DFT results

CdAlS2F (P4/mmm, no. 123) by LDA → density of states within about 0.2 eV of the Fermi level 0.195 states/eV per atom, shear modulus (Hill average) 50.37 GPa, Young's modulus (Hill average) 130.6 GPa, elastic constant C11 186.1 GPa, elastic constant C12 87.72 GPa, elastic constant C13 40.34 GPa
Sr2SnRuO6 (I4/m, no. 87) by PBEsol → density of states within about 0.2 eV of the Fermi level 0.497 states/eV per atom, spin polarisation near the Fermi level -99.51 %, largest spin moment on one atom 1.373 μB
PbI4 (P-43m, no. 215) by LDA (VWN) → density of states within about 0.2 eV of the Fermi level 0.936 states/eV per atom
CdSnSb2 (P3m1, no. 156), uniaxial [0001] strain of +3% by vdW-DF-C09 → density of states within about 0.2 eV of the Fermi level 0.286 states/eV per atom, energy relative to the unstrained cell 5.167 meV/atom, uniaxial stress, positive in tension 1.529 GPa
Cd3CSe (Pmmm, no. 47), in the Cd3CTe lattice by LDA → density of states within about 0.2 eV of the Fermi level 0.233 states/eV per atom
BiTaSe4 (Cmmm) by PBE → density of states within about 0.2 eV of the Fermi level 0.210 states/eV per atom
Au2GaAl3 (Pmmm, no. 47), pressure: 3 GPa by WC → density of states within about 0.2 eV of the Fermi level 0.382 states/eV per atom
Cu6AlGe (Pmm2, no. 25), ε_biax = -2% in the (100) plane by PBE+D3 → density of states within about 0.2 eV of the Fermi level 0.265 states/eV per atom
WSnS3Te (P3m1, no. 156) by r2SCAN+D3(BJ) → density of states within about 0.2 eV of the Fermi level 0.535 states/eV per atom
Pb2Zn2SeTe3 (Pmmm, no. 47), in the Pb2Sn2SeTe3 lattice by PBE → density of states within about 0.2 eV of the Fermi level 0.364 states/eV per atom
cubic perovskite SrNbO3 (Pm-3m), on the lattice of BaNbO3 by r2SCAN → density of states within about 0.2 eV of the Fermi level 0.258 states/eV per atom, shear modulus (Hill average) 79.72 GPa, Young's modulus (Hill average) 204.2 GPa, elastic constant C11 300.1 GPa, elastic constant C12 82.80 GPa, elastic constant C44 64.68 GPa
Co2InSb (P21, no. 4), pressure: 4 GPa by PBEsol (remark: doubtful) → density of states within about 0.2 eV of the Fermi level 0.485 states/eV per atom
W2CoGa (Fm-3m, no. 225), in the Fe2CoGa lattice by PBE (remark: doubtful) → density of states within about 0.2 eV of the Fermi level 0.725 states/eV per atom, mean Fermi velocity 4.074 10⁵ m/s, largest spin moment on one atom 0.903 μB
Ti2Mo2VN5 (I4mm, no. 107) by RPBE → density of states within about 0.2 eV of the Fermi level 0.492 states/eV per atom
ZnB4Sn (Pmmm, no. 47) by r2SCAN → density of states within about 0.2 eV of the Fermi level 0.202 states/eV per atom
MnCoAs (P4/nmm, no. 129), (001)-plane biaxial strain: +2%, cell clamped out of plane by PBEsol (remark: doubtful) → density of states within about 0.2 eV of the Fermi level 0.358 states/eV per atom, spin polarisation near the Fermi level -16.79 %, energy relative to the unstrained cell 10.10 meV/atom
Ni2AsSb (P-6m2, no. 187), +3% strain along [11-20], no Poisson relaxation by PBE → density of states within about 0.2 eV of the Fermi level 0.573 states/eV per atom, mean Fermi velocity 5.575 10⁵ m/s, energy relative to the unstrained cell 7.805 meV/atom, uniaxial stress, positive in tension 4.754 GPa
InGa2Sb2As (P3m1, no. 156), ε_biax = +0.5% in the (11-20) plane by PBE → density of states within about 0.2 eV of the Fermi level 0.070 states/eV per atom
CoPd (Pm-3m, no. 221) by rSCAN → density of states within about 0.2 eV of the Fermi level 0.819 states/eV per atom, mean Fermi velocity 4.254 10⁵ m/s, spin polarisation near the Fermi level -79.34 %, largest spin moment on one atom 2.110 μB; vs lab value: CoPd (alloy, Fm-3m): ordered moment 2 μB (for Co, neutron diffuse scattering)
Bi3Pb (Cm, no. 8) by rSCAN → density of states within about 0.2 eV of the Fermi level 0.619 states/eV per atom
Co2Ni2Cu (R-3m, no. 166) by RPBE → density of states within about 0.2 eV of the Fermi level 1.079 states/eV per atom, spin polarisation near the Fermi level -70.96 %, largest spin moment on one atom 1.643 μB
B2 PdAl (Pm-3m, no. 221), pressure: 20 GPa by PBEsol → density of states within about 0.2 eV of the Fermi level 0.302 states/eV per atom, mean Fermi velocity 9.969 10⁵ m/s
MnFePdNi (P3m1, no. 156) by r2SCAN → density of states within about 0.2 eV of the Fermi level 1.239 states/eV per atom, mean Fermi velocity 2.738 10⁵ m/s
In3Ge2 (R-3m) by LDA (VWN) → density of states within about 0.2 eV of the Fermi level 0.488 states/eV per atom
B4N3Sb (P3m1) by PBEsol → density of states within about 0.2 eV of the Fermi level 0.117 states/eV per atom
BaMgCd2O4 (P4/mmm, no. 123) by PBE → density of states within about 0.2 eV of the Fermi level 0.095 states/eV per atom
TaWC2 (P4/mmm, no. 123), ε_biax = -1.5% in the (001) plane by RPBE → density of states within about 0.2 eV of the Fermi level 0.387 states/eV per atom, mean Fermi velocity 8.508 10⁵ m/s
Li3Mg (Fm-3m) by LDA → density of states within about 0.2 eV of the Fermi level 0.527 states/eV per atom, mean Fermi velocity 7.288 10⁵ m/s, shear modulus (Hill average) 7.10 GPa, Young's modulus (Hill average) 19.14 GPa, elastic constant C11 23.29 GPa, elastic constant C12 19.89 GPa
MgGe2SnTe5 (P3m1, no. 156) by WC → density of states within about 0.2 eV of the Fermi level 0.621 states/eV per atom
K2WCl6 (Fm-3m, no. 225), ε_biax = +1% in the (001) plane by MS2 → density of states within about 0.2 eV of the Fermi level 1.189 states/eV per atom
Cu3Au-type TaIr3 by PBEsol → density of states within about 0.2 eV of the Fermi level 0.361 states/eV per atom, mean Fermi velocity 6.105 10⁵ m/s, shear modulus (Hill average) 226.7 GPa, Young's modulus (Hill average) 561.0 GPa, elastic constant C11 579.5 GPa, elastic constant C12 244.3 GPa
CaCu5-type LaNi5 (P6/mmm, no. 191) by r2SCAN → density of states within about 0.2 eV of the Fermi level 0.686 states/eV per atom, spin polarisation near the Fermi level -55.60 %, largest spin moment on one atom 0.424 μB